compound, symmetry, system, experimental value, theory, remark, result
silver zinc lead sulfide (Ag₂ZnPbS₄), I4̄, -, -, HSE, -, ΔHf -0.36 eV atom⁻¹
intermetallic Mg₂Ti₂Zr, I4/mmm, -, -, PET-OMAD-S (machine-learned potential), doubtful: it relaxed to a cell whose proportions differ from the given one's by over 8%, Hill shear modulus 21.90 GPa; E_VRH 58.90 GPa; elastic modulus C11 127.9 GPa; elastic modulus C12 12.29 GPa; elastic modulus C13 50.95 GPa; elastic modulus C33 84.26 GPa
SrAu4Sb, F-43m, -, -, PET-OMat-S (machine-learned potential), -, incompressibility 81 GPa
lanthanum nickel silicide (LaNi₂Si), Pmmn, -, "LaNi2Si (R-3m): volume = 17.63 Å³/atom (293 K, diffraction)", HSE12, -, cell volume per atom 17.3 Å³ per atom
lanthanum aluminum silicide (LaAlSi), P6̄m2, -, -, LDA, -, cell volume per atom 21.8 Å³ per atom
ordered Cd₀.₂₅Hg₀.₂₅Zn₀.₅S, Cm, -, -, PBEsol+D3(BJ), -, CBM effective mass 0.11 m₀
YbNi4Zn, F-43m, on the lattice of YbNi4Au, -, LDA, 4f moments left out, maximum spin magnetic moment on a single atom 0.000 μ_B
Bi₂SeO₆, Ccce, -, -, r2SCAN+D4, -, static dielectric constant κ 42.7
strontium lanthanum cobalt nitride (SrLaCo₂N₂), P4̄m2, -, -, GGA-PBEsol, -, elastic modulus C33 181.9 GPa; elastic modulus C44 39.75 GPa; Voigt-Reuss-Hill Poisson ratio ν_VRH 0.309; polycrystalline longitudinal sound velocity 5.573 km s⁻¹; transverse acoustic velocity vT in polycrystalline form 2.930 km s⁻¹; ΘD (elastic) 387.7 K
Cu2InGaS4, I-4, +0.75% uniaxial strain along [110], -, LDA, -, elastic strain energy 0.308 meV per atom; uniaxial stress σ (positive in tension) 0.692 GPa
vanadium indium oxide (VInO₃), R3̄, -, -, GGA-PBEsol, "doubtful: the k-mesh, or the interpolation on it, may be too coarse", Hill shear modulus 51.99 GPa; E_VRH 142.9 GPa; elastic modulus C11 265.4 GPa; elastic modulus C12 188.1 GPa; elastic modulus C13 146.0 GPa; elastic modulus C33 235.6 GPa
intermetallic TiRuCu₄, F4̄3m, -, -, PET-MAD-S 1.6 (machine-learned potential), -, polycrystalline longitudinal sound velocity 5.638 km s⁻¹; transverse acoustic velocity vT in polycrystalline form 3.093 km s⁻¹; ΘD (elastic) 443.1 K
iridium cobalt nickel germanide (Ir₂Co₅NiGe₄), Fmm2, -, -, SevenNet-0 (machine-learned potential), -, ΔHf -0.18 eV atom⁻¹
Sr2TaO4, I4/mmm, at 2 GPa, -, LDA, -, cell volume per atom 13.9 Å³ per atom
sodium silver gold telluride (Na₂AgAuTe₂), P6̄m2, -, -, r²SCAN, -, average DOS within approximately ±0.2 eV of the Fermi level 0.025 states/eV per atom
magnesium selenide (MgSe), P3m1, -, "MgSe (zinc blende, F-43m): band gap = 4.05 eV (300 K)", r2SCANh, -, calculated minimum direct band gap 3.857 eV